Computed values

| crystal | space group | case | method | remark | result | experimental value |
|---|---|---|---|---|---|---|
| rhombohedral NiAu$_{2}$Sn$_{4}$ | R$\bar{3}$m | - | PBEsol+DMFT | - | calculated energy band gap 0.00 eV | - |
| monoclinic PdS$_{2}$O$_{5}$ | C2/c | +2.4% equibiaxial strain in (010), other strain components zero | rev-vdW-DF2 | - | strain energy per atom 0.678 meV atom⁻¹; avg. in-plane stress (+ = tension) 0.710 GPa | - |
| triclinic C$_{7}$H$_{6}$N$_{4}$Se | P$\bar{1}$ | - | HSE06+D3(BJ) | doubtful: it includes the strain energy of another functional's geometry | formation energy per atom 0.15 eV atom⁻¹ | - |
| V4CuNi3 | Fmm2 | -1.5% biaxial strain in the (001) plane | r2SCAN meta-GGA | - | DOS within ~0.2 eV of E$_{F}$ 1.041 states/eV per atom; strain energy per atom 6.299 meV atom⁻¹; avg. in-plane stress (+ = tension) -5.737 GPa | - |
| orthorhombic argentic fluoride (AgF$_{2}$) | Cmce | +1% (010) biaxial strain | TM | - | DOS within ~0.2 eV of E$_{F}$ 0.550 states/eV per atom | - |
| trigonal WSi$_{4}$C$_{5}$ | P3m1 | - | r2SCAN meta-GGA | - | volume per atom 10.9 Å3/atom | - |
| rhombohedral Cu$_{6}$Sn | R$\bar{3}$m | +1.5% (10$\bar{1}$0) biaxial strain | SevenNet-0 (machine-learned potential) | - | volume per atom 13.5 Å3/atom | - |
| AmO2 | I41/amd | - | DFT (PBEsol) | - | a-axis length 4.250 angstrom; cell length c 11.01 angstrom; calculated density 9.187 g/cm³; average nearest-neighbor distance 2.189 angstrom | AmO2 (cubic, Fm-3m): density 11.68 g/cm³ (298 K) |
| monoclinic Na$_{2}$AlCoO$_{4}$ | P2/m | - | DFT (PBEsol) | - | hole effective mass (harmonic mean over directions) 3.822 m₀ | - |
| orthorhombic Co$_{3}$Cu$_{3}$Sn$_{2}$ | Pmmm | uniaxial strain ε = +2% along [010] | MACE-MPA-0 (machine-learned potential) | - | strain energy per atom 1.178 meV atom⁻¹; uniaxial tensile stress (negative in compression) 1.372 GPa | - |
| triclinic GaAlSTeSe | P1 | - | HSE06 hybrid DFT | - | calculated direct band gap 2.848 eV; median optical transition energy 6.050 eV | - |
| trigonal Nb$_{4}$Mo$_{2}$C$_{3}$ | P3m1 | - | HSE06 hybrid DFT | - | calculated energy band gap 0.00 eV | - |
| LuTaN2 | P63/mmc | - | r2SCAN meta-GGA | - | DOS within ~0.2 eV of E$_{F}$ 0.012 states/eV per atom; G$_{VRH}$ 192.0 GPa; E$_{Hill}$ 466.7 GPa; elastic stiffness coefficient c$_{11}$ 521.7 GPa; elastic stiffness coefficient c$_{12}$ 151.3 GPa; elastic stiffness coefficient c$_{13}$ 141.1 GPa | - |
| Mg2Sb2O7 | P-1 | - | DFT (PBEsol) | - | calculated density 4.942 g/cm³; average nearest-neighbor distance 1.959 angstrom; a-axis length 5.219 angstrom; cell length b 5.406 angstrom; cell length c 10.19 angstrom; average Sb-site bond length (4 nearest neighbors) 1.975 angstrom | - |
| Nb6Mo5Al | Immm | - | DFT (PBEsol) | - | formation energy per atom -0.14 eV atom⁻¹ | - |
| MnRu3Ga4 | P4/mmm | - | HSE06 hybrid DFT | doubtful | G$_{VRH}$ 77.24 GPa; E$_{Hill}$ 200.0 GPa; elastic stiffness coefficient c$_{11}$ 270.5 GPa; elastic stiffness coefficient c$_{12}$ 114.5 GPa; elastic stiffness coefficient c$_{13}$ 116.1 GPa; elastic stiffness coefficient c$_{33}$ 231.1 GPa | - |
| D019 Fe$_{3}$Ga | - | - | PBEsol+SOC | - | DOS within ~0.2 eV of E$_{F}$ 0.765 states/eV per atom; maximum spin magnetic moment on a single atom 2.142 μ_B; maximum absolute local orbital moment 0.050 μ_B | Fe3Ga (Fm-3m): ordered moment 2.5 μB (for Fe) |
| trigonal CsTlZn$_{2}$P$_{2}$ | P$\bar{3}$m1 | - | PET-OMat-S (machine-learned potential) | - | compression modulus 37 GPa | - |
| tetragonal Ti$_{2}$Ru$_{2}$CoCuAl$_{2}$ | I$\bar{4}$ | - | AM05 | doubtful: it includes the strain energy of another functional's geometry | energy relative to the P$\bar{4}$m2 ordering with 100% unlike pairs -14.78 meV atom⁻¹ | - |
| Sr2Ca2Sn3GeN4 | Pm | - | DFT (PBEsol) | - | DOS within ~0.4 eV of E$_{F}$ 0.203 states/eV per atom | - |
| tetragonal CaIr$_{2}$In$_{2}$ | I4/mmm | - | vdW-DF-C09 | - | DOS within ~0.2 eV of E$_{F}$ 0.453 states/eV per atom | - |
| BiIrF6 | R-3 | - | r2SCAN meta-GGA | - | volume per atom 14.9 Å3/atom | - |
| Pd2Ga | C2/m | - | HSE06 hybrid DFT | without LO-TO splitting | highest phonon wavenumber at q = 0 (without LO–TO splitting) 223 cm-1 | - |
| InGa4AlP6 | Pmm2 | +3% uniaxial strain along [001], other dimensions held | HSE06 hybrid DFT | - | average nearest-neighbor distance 2.408 angstrom; shortest center-to-vertex distance in the P coordination polyhedron 2.389 angstrom; longest P–X distance (X = first-shell neighbor) 2.542 angstrom | - |
| NiAs-type ScTe | P63/mmc | -2.4% uniaxial strain along [11-20], other dimensions held | r2SCAN meta-GGA | - | calculated energy band gap 0.00 eV | - |
| cubic HfRuRhIn | P$\bar{4}$3m | +3% equibiaxial strain in (111), other strain components zero | r2SCAN meta-GGA | - | strain energy per atom 39.19 meV atom⁻¹; avg. in-plane stress (+ = tension) 12.01 GPa | - |
| SiCl2F3I | Cmce | at 2 GPa | r2SCAN+D3(BJ) | - | m$_{e}$* 1.49 m₀ | - |
| orthorhombic IrSiP | Pmn2$_{1}$ | +1.5% (010) biaxial strain | DFT (PBEsol) | - | volume per atom 15.2 Å3/atom | - |
| hexagonal Ti$_{5}$Pb$_{3}$ | P6$_{3}$/mcm | uniaxial strain ε = -1.2% along [0001] | r2SCAN meta-GGA | - | a-axis length 8.188 angstrom; cell length c 5.461 angstrom; calculated density 9.016 g/cm³; average nearest-neighbor distance 2.774 angstrom; shortest center-to-vertex distance in the Pb coordination polyhedron 2.789 angstrom; longest Pb–X distance (X = first-shell neighbor) 3.272 angstrom | - |
| baddeleyite titanium(IV) oxide | - | uniaxial strain ε = +3% along [010] | mBEEF | - | m$_{e}$* 1.69 m₀ | unstrained TiO2 (anatase, I41/amd): electron mass 1 m_e (single crystal) |
| orthorhombic Mo$_{3}$PtB$_{4}$ | Pmmm | - | SG4 | - | volume per atom 10.2 Å3/atom | - |
| trigonal RuAgF$_{6}$ | P$\bar{3}$1c | at 10 GPa | r2SCAN meta-GGA | doubtful | hole effective mass (harmonic mean over directions) 1.530 m₀ | - |